Formula & Symmetry & System & Theory & Remark & Result & measured \\
\hline
Rb2LiLuF6 & Fm-3m & - & GGA-PBEsol & - & electron band mass 0.49 m0 & - \\
Mg$_{4}$GeTe$_{3}$S$_{2}$ & Cm & - & EV93 & - & calculated VBM–CBM gap 0.39 eV & - \\
Hg4MgS5 & R3m & - & PET-MAD-S 1.6 (machine-learned potential) & - & elastic stiffness c44 11.98 GPa; isotropic Poisson ratio (VRH) 0.386; polycrystalline P-wave velocity 3.360 km s⁻¹; transverse elastic wave velocity in the polycrystal 1.446 km s⁻¹; Debye temperature from elastic constants 165.4 K & - \\
TiRhGe & P6$_{3}$/mmc & - & r²SCAN+D3(BJ) & - & calculated VBM–CBM gap 0.00 eV & - \\
SrRuO$_{3}$ & I4/mcm & - & MACE-MPA-0 (machine-learned potential) & - & volume 12.5 Å³ per atom & SrRuO3 (Pnma): volume 12.08 Å³/atom (diffraction) \\
Mo3S4SeTe & Cm & - & r²SCAN+D3(BJ) & without LO-TO splitting & highest-frequency Γ mode without LO–TO splitting 443 cm^-1 & - \\
Cu$_{2}$ZnGeTe$_{2}$Se$_{2}$ & P1 & - & r²SCAN & - & calculated VBM–CBM gap 0.23 eV & - \\
Ti4GaAlN2 & P-6m2 & - & PET-MAD-S 1.6 (machine-learned potential) & - & bulk modulus 140 GPa & - \\
LaAg$_{2}$InO$_{4}$ & P$\bar{3}$m1 & - & GGA-PBEsol & - & Voigt–Reuss–Hill shear modulus 20.92 GPa; Young's modulus (Voigt–Reuss–Hill average) 58.83 GPa; elastic stiffness c11 132.9 GPa; elastic stiffness c12 73.22 GPa; elastic stiffness c13 83.04 GPa & - \\
LaTi$_{2}$Si$_{2}$N & I4/mmm & - & HSE & - & bulk modulus 119 GPa & - \\
Zr2CAs & P63/mmc & on the lattice of Ti2CAs & GGA-PBEsol & - & bulk resistivity at room temperature 17.3 micro-ohm cm & - \\
Cs$_{3}$HF$_{2}$ & P$\bar{3}$m1 & - & GGA-PBEsol & - & formation energy from the elements -1.84 eV atom⁻¹ & - \\
CsRbAu$_{2}$Te$_{2}$Se$_{4}$ & C2 & +0.5% [100] uniaxial strain & GGA-PBEsol & doubtful & direction-averaged optical dielectric constant 10.34; mean long-wavelength refractive index 3.216 & - \\
SiSe2 & I-42d & +3.6% biaxial strain in the (001) plane & PET-OMat-S (machine-learned potential) & - & κ$_{l}$,avg (300 K) 6.631 W m-1 K-1; lattice thermal conductivity κ$_{⊥}$ (normal to c) at 300 K 6.811 W m-1 K-1; phonon thermal conductivity along the c-axis at 300 K 6.273 W m-1 K-1; direction-averaged lattice contribution to the thermal conductivity at 300 K with every element isotopically pure 6.904 W m-1 K-1 & - \\
Mg$_{2}$Sc$_{2}$MoWO$_{8}$ & C2/m & +0.75% [010] uniaxial strain & r²SCAN & not the ground state & net spin moment 0.00 Bohr magnetons per atom & - \\
Ca5Te3SSe & Cm & - & HSE & - & average distance from the Ca site to its 6 nearest neighbors 3.084 Å & - \\
L12 TiCo3 & Pm-3m & -1.5% biaxial strain in the (001) plane & AM05+SOC & - & calculated VBM–CBM gap 0.00 eV & - \\
BeZnB & F-43m & - & HSE & - & calculated VBM–CBM gap 0.00 eV & - \\
Rb$_{4}$OCl$_{2}$ & I4/mmm & - & GGA-PBEsol & doubtful & direction-averaged optical dielectric constant 2.728; mean long-wavelength refractive index 1.652 & - \\
Nb$_{5}$VMo$_{2}$ & C2 & -1.5% [100] uniaxial strain & r²SCAN & - & volume 16.8 Å³ per atom & - \\
AgCu2Al2 & Cm & - & r²SCAN+rVV10+SOC & - & volume 13.7 Å³ per atom & - \\
Zn$_{2}$HgAsI$_{3}$ & Pm & biaxially strained by +2.4% in the (010) plane & LDA & - & volume 33.4 Å³ per atom & - \\
Hf$_{2}$ZrCN$_{2}$ & P3m1 & - & r²SCAN+SOC & - & volume 12.1 Å³ per atom & - \\
VGe2 & I4/mmm & +1.8% shear strain between [001] and [110] & WC & - & density of states within about 0.2 eV of the Fermi energy 0.436 states/eV per atom; Fermi velocity averaged over the Fermi surface 4.783 10⁵ m/s & - \\